Measurements on unstrained TiPt3 (Pm-3m) find a volume of 14.80 Å³/atom (diffraction). Within PET-OMat-S (machine-learned potential), L12 TiPt3 [Pm-3m] ((110) biaxial strain, ε = +0.5%) is found to have a volume of 15.4 Å³/atom.